Simulation summary

DFT-PBE gives beta-CuCl(11-20) surface (d_slab = 5.7 Å) an E_vac − E_CBM of 3.46 eV. PBE+D3 gives trigonal Na3Li3Sb2(11-20) surface [P3m1] (d_slab = 12.7 Å) an E_vac − E_CBM of 2.80 eV. HSE06@PBE gives a neutral S-on-Ga antisite in a sheet of GaS (36-atom cell) (remark: doubtful) an E_vac − E_CBM of 5.57 eV. DFT-PBEsol predicts that the (010) surface of InAl2AsBi2 [Cm] (8.9 Å film) has an E_vac − E_CBM of 3.65 eV. DFT-PBE gives the (11-20) surface of HgZnSSe [P3m1] (4.0 Å film) an E_vac − E_CBM of 3.53 eV. DFT-PBEsol predicts that the (001) surface plane of low cristobalite (SiO2) (d_slab = 7.1 Å) has an E_vac − E_CBM of 4.70 eV. When SiO2 (amorphous) is measured, the electron affinity is 0.9 eV (300 K, approximate). DFT-PBE predicts that the (010) surface of Si2N2O [Cmc21] (5.5 Å film) has an E_vac − E_CBM of 3.14 eV. rSCAN gives a nanosheet of rhombohedral MoSeTe [R3m] (layer count 3) (remark: doubtful) an E_vac − E_CBM of 5.36 eV. revPBE+D3 predicts that a nanosheet of beta-InSe [P63/mmc] (layer count 3) has an E_vac − E_CBM of 4.51 eV. In the lab, InSe (layered, R3m) shows an electron affinity of 4.45 eV (few layers). HSE06@PBE predicts that Si(001) surface (20.5-Å-thick slab passivated with hydrogen) has an E_vac − E_CBM of 3.69 eV. revPBE+D3(BJ) gives a nanosheet of In3AlGa2Se6 (remark: doubtful) an E_vac − E_CBM of 4.00 eV. DFT (LDA) gives a nanosheet of tetradymite-type Sb2SeTe2 [R-3m] (1L) an E_vac − E_CBM of 4.55 eV. DFT-PBEsol predicts that the (110) surface plane of thorite (ThSiO4) (d_slab = 10.1 Å) has an E_vac − E_CBM of 2.82 eV. HSE06@PBE gives tetragonal MgCdO2(110) surface [P4/mmm] (d_slab = 11.5 Å) an E_vac − E_CBM of 3.61 eV. DFT-PBE gives a nanosheet of AlGa5Se6 (remark: doubtful) an E_vac − E_CBM of 3.83 eV. DFT-PBEsol gives monoclinic GeSi2N4(010) surface [P21/m] (d_slab = 5.9 Å) an E_vac − E_CBM of 4.64 eV. PBEsol+D3(BJ) gives a sheet of BiSbSe3 [R3m] (3 layers) (remark: doubtful) an E_vac − E_CBM of 4.90 eV. DFT-PBEsol gives a neutral S-on-Se antisite (site 1 of 2) in a sheet of Hf3S4Se2 (cell size N_atoms = 27) (remark: doubtful) an E_vac − E_CBM of 5.03 eV. revTPSS predicts that rhombohedral Al2AsSb(11-20) surface [R3m] (d_slab = 18.7 Å) has an E_vac − E_CBM of 4.39 eV. DFT-PBEsol predicts that wurtzite ZnTe(11-20) surface (d_slab = 8.6 Å) has an E_vac − E_CBM of 3.22 eV. As measured, ZnTe (cubic, F-43m) has an electron affinity of 3.53 eV (298 K). r2SCAN+D3(BJ) predicts that a nanosheet of monoclinic Bi3SbSe3Te3 [Pm] (layer count 2) (remark: doubtful) has an E_vac − E_CBM of 4.96 eV. DFT-PBE predicts that a nanosheet of InSbTe2Se has an E_vac − E_CBM of 5.19 eV. PBEsol+SOC predicts that a film with its surfaces parallel to the (111) planes of Rb2S (~9 Å thick) has an E_vac − E_CBM of 1.17 eV. r2SCAN+rVV10 gives a nanosheet of 6H-CdI2 [P-3m1] (layer count 2) an E_vac − E_CBM of 3.87 eV.